Calculated properties

## Au1 Ba2 Sb1 (Fm-3m, no. 225), holes in the valence band
r²SCAN + SOC results
remark: The undoped crystal's own electrons and holes change the coefficient by 10 μV/K or more up to 10¹⁹ per cm³ at 900 K, and the second set's often at heavier doping and lower temperature too. Those values hang on the gap, and on giving electrons and holes the same relaxation time. r2SCAN usually makes a gap too narrow. HSE06 gives these bands a gap of 0.90 eV
absolute Seebeck coefficient S(T = 600 K) at doping level N = 1e+18 cm⁻³: 634 μV/K
absolute Seebeck coefficient S(T = 600 K) at doping level N = 1e+19 cm⁻³: 440 μV/K
absolute Seebeck coefficient S(T = 600 K) at doping level N = 1e+20 cm⁻³: 252 μV/K
absolute Seebeck coefficient S(T = 600 K) at doping level N = 1e+21 cm⁻³: 108 μV/K

## Al3 Cu1 P2 Se2 (P-4m2, no. 115)
r2SCAN results
position of the strongest Raman peak: 455 cm^-1
strongest Raman peak area as % of total spectral area: 35
scattering efficiency of the strongest Raman line: 800 ×10⁻⁹ per cm per sr
Raman efficiency summed over all modes: 2300 ×10⁻⁹ per cm per sr
Tr(ε_∞)/3: 7.16

## BaSiAs2 (I-42d)
r²SCAN+rVV10 results
remark: without LO-TO splitting
highest Γ-point phonon frequency: 387 cm^-1

## Cu2CdO4 (I41/a), holes
HSE06 + SOC results
absolute Seebeck coefficient S(T = 600 K) at doping level N = 1e+18 cm⁻³: 763 μV/K
absolute Seebeck coefficient S(T = 600 K) at doping level N = 1e+19 cm⁻³: 564 μV/K
absolute Seebeck coefficient S(T = 600 K) at doping level N = 1e+20 cm⁻³: 367 μV/K
absolute Seebeck coefficient S(T = 600 K) at doping level N = 1e+21 cm⁻³: 175 μV/K

## hexagonal ZnIn2S4 (P-3m1, no. 164)
r²SCAN and r²SCAN+rVV10 results
electronic contribution to the dielectric constant: 6.11
ε_0 − ε_∞: 4.42
optical index n: 2.47
birefringence: 0.053
reflectivity below the band gap: 0.180
electronic polarizability α_e: 24.3 Å³ per formula unit
expt.: ZnIn2S4 (R3m): refractive index = 2.5 (single crystal, at 480 nm, interference fringes at 10 micrometre wavelength); ZnIn2S4 (layered): electronic permittivity = 6 (in the basal plane, 300 K, infrared)

## SnO (Pmn21), electrons
HSE06 + SOC results
maximum S²σ/τ at 300 K: 9.1 ×10¹⁰ W/(m K² s)
maximum S²σ/τ at 600 K: 31 ×10¹⁰ W/(m K² s)
maximum S²σ/τ at 900 K: 60 ×10¹⁰ W/(m K² s)

## RbK2TlI4 (P2/m)
r²SCAN+rVV10 results
highest phonon frequency ω_max: 138 cm^-1
ω_LO,max at Γ: 138 cm^-1
centroid of the phonon DOS: 68 cm^-1
Θ_D from the first moment of the phonon DOS: 130 K
largest gap in the vibrational density of states (VDOS): 7 cm^-1
E_ZPE: 12.6 meV/atom

## YAgSn (P63mc)
r2SCAN results
Drude plasma energy: 1.8 eV
root mean square electron velocity on the Fermi surface: 0.49 ×10⁶ m/s
ω_log: 12 meV
coupling-weighted RMS phonon energy: 14 meV
λ⟨(ħω)²⟩: 16 meV²
energy below which phonons contribute 50% of the EPC constant λ: 12 meV